r²SCAN run on PbCdF4 (P4/mmm, #123) finished: volume = 15.1 Å³/atom
PET-OMAD-S (machine-learned potential) run on Ti4SiC3 (P63/mmc, #194) finished: volume = 11.3 Å³/atom
r²SCAN run on Al3O (P6322) finished: volume = 13.2 Å³/atom
mBEEF run on Ti2TaAl (P4/mmm) finished: volume = 16.5 Å³/atom
HSE run on Li2CrCl4 (C2/m) finished: volume = 20.1 Å³/atom; vs experimental value: Li2CrCl4 (C2/c): volume = 20.39 Å³/atom (diffraction)
r²SCAN run on γ-Ni2SiO4, -1% uniaxial deformation along [111] finished: volume = 9.3 Å³/atom; vs experimental value: unstrained Ni2SiO4 (Fd-3m): volume = 9.30 Å³/atom (293 K, diffraction)
PET-MAD-S 1.6 (machine-learned potential) run on AuSn4Sb (R-3m) finished: volume = 28.1 Å³/atom
rev-vdW-DF2 run on Hg3GeO4 (P1, #1), -0.75% (100) biaxial strain finished: volume = 17.7 Å³/atom
MACE-MPA-0+D3(BJ) (machine-learned potential) run on C4H9NO4Se (Pc, #7), under 1 GPa pressure finished: volume = 9.7 Å³/atom
PET-OMat-S (machine-learned potential) run on Fe2Pt6CuAg (Cm) finished: volume = 14.9 Å³/atom
WC run on SrP (P63/mmc, #194), hexagonal wurtzite as starting point finished: volume = 35.5 Å³/atom; vs experimental value: SrP (P-62m): volume = 28.14 Å³/atom (diffraction)
LDA run on beta-O (R-3m), at 1 GPa (remark: doubtful: the pseudopotential, basis or grid may have caused an error) finished: volume = 13.6 Å³/atom
WC run on Na2MnF6 (P-31m), spins ferromagnetic finished: volume = 12.7 Å³/atom
MACE-MPA-0 (machine-learned potential) run on HfNb2P (Cmcm), at 15 GPa finished: volume = 16.2 Å³/atom
r2SCAN+D3(BJ) run on SO2Cl2 (Fdd2, #43) (remark: doubtful: it relaxed to a cell whose proportions differ from the given one's by over 8%) finished: volume = 20.7 Å³/atom
GGA-PBEsol run on BaNbAs2O8 (P-3m1, #164) finished: volume = 16.1 Å³/atom
PET-OMAD-S+D3(BJ) (machine-learned potential) run on C5H6O2 (P21/c, #14) finished: volume = 8.5 Å³/atom; vs experimental value: volume = 9.14 Å³/atom (163 K, diffraction)
r²SCAN run on Mg2Pb2SnSe5 (I4/mmm), at 4 GPa finished: volume = 24.2 Å³/atom
GGA-PBEsol run on Mn4Co8ZnIn3 (Pm-3m, #221), +1% (110) biaxial strain finished: volume = 12.5 Å³/atom
HSE run on Pt2Mo-type VNi2 (Immm) finished: volume = 11.0 Å³/atom; vs experimental value: volume = 11.57 Å³/atom (diffraction)
GGA-PBEsol run on WNi7 (Fm-3m), +2.4% uniaxial strain along [111] finished: volume = 11.1 Å³/atom
N12 run on Fe3CoS6 (R-3, #148) finished: volume = 13.7 Å³/atom
Stillinger-Weber (force field) run on Cd3Zn3S2Se4 (Pm, #6), -0.8% (001) biaxial strain finished: volume = 23.8 Å³/atom
GGA-PBEsol run on CuBS2 (I-42d, #122), -1.6% (100) biaxial strain finished: volume = 13.6 Å³/atom